crystal & symmetry & case & experimental value & theory & cell volume per atom [Å^3/atom] \\
\hline
rhombohedral Al$_4$C$_3$ & - & +2% uniaxial strain parallel to [0001] & unstrained Al4C3 (R-3m): volume 11.42 Å³/atom (diffraction) & PBE & 11.9 \\
Sn7Si & P3m1 & +1.5% biaxial strain in the (0001) plane & - & GFN1-xTB (tight binding) & 33.2 \\
GeCSi$_2$O$_8$ & #5 & - & - & MACE-MPA-0 (machine-learned potential) & 12.5 \\
V$_2$TaNbO$_8$ & #12 & - & - & MACE-MPA-0 (machine-learned potential) & 11.6 \\
HfPtSe4 & P-3m1 & - & - & LDA & 21.5 \\
ordered MgS$_{0.6}$Se$_{0.4}$ & #160 & - & - & PBEsol+D3 & 23.9 \\
cubic SrZrO$_3$ & - & pressurized to 4.5 GPa & SrZrO3 (Pnma) at ambient pressure: volume 13.79 Å³/atom (diffraction) & PBEsol & 13.7 \\
Pb$_3$HgVP$_4$ & #215 & pressurized to 6 GPa & - & PET-MAD-S 1.6 (machine-learned potential) & 24.8 \\